DFT results

Calculations on Pb2CdS3 in I4/mmm with MACE-MPA-0 (machine-learned potential) yield a V/N of 25.5 A^3/atom.

Calculations on Ta4Mo2C3 in P3m1 with DFT-PBEsol yield a V/N of 13.2 A^3/atom.

Calculations on ScPd5Sb in P4/mmm with DFT-r2SCAN yield a V/N of 17.1 A^3/atom.

With DFT-PBEsol, we obtain for Np2KTe6 in Immm a V/N of 32.4 A^3/atom.

Calculations on C2F6Se in P2_1/m (at 3 GPa) with r2SCAN+D3(BJ) (remark: doubtful: two programs disagree under rev-vdW-DF2) yield a V/N of 11.9 A^3/atom.

Calculations on Cd7HgS6Se2 in P3m1 with PBEsol+D3(BJ) yield a V/N of 24.6 A^3/atom.

With DFT-PBEsol, we obtain for HfCs2Cl4Br2 in C2/m a V/N of 31.6 A^3/atom.

Calculations on Al2CuNi3 in P3m1 (+1.2% biaxial strain in the (11-20) plane) with DFT-r2SCAN yield a V/N of 12.0 A^3/atom.

Calculations on PtPdTi6 in Pm-3 with DFT-PBEsol yield a V/N of 15.5 A^3/atom.

Calculations on YSc2GaN4 in P1 (P1 order with 50% unlike pairs) with DFT-PBEsol (remark: doubtful: it relaxed to a cell whose proportions differ from the given one's by over 8%) yield a V/N of 11.7 A^3/atom.

With DFT-HSE06, we obtain for CsBrF2 in P6_3/mmc a V/N of 32.2 A^3/atom.

Calculations on InGa7Se5S3 in P3m1 with rev-vdW-DF2 yield a V/N of 24.3 A^3/atom.

Calculations on Ga2Al4P5As in P3m1 (-4.5% biaxial strain in the (0001) plane) with GFN1-xTB (tight binding) yield a V/N of 20.4 A^3/atom.

In the lab, GeO2 (P42/mnm) shows a volume of 9.23 Å³/atom (diffraction). With PET-OMAD-S (machine-learned potential), we obtain for GeO2 in I4/m a V/N of 11.5 A^3/atom.

With DFT-HSE06, we obtain for Au2Li2SeS in C2/m (+1% biaxial strain in the (010) plane) a V/N of 24.2 A^3/atom.

With PET-OMat-S (machine-learned potential), we obtain for CoLaC2 in P4_1 a V/N of 13.6 A^3/atom.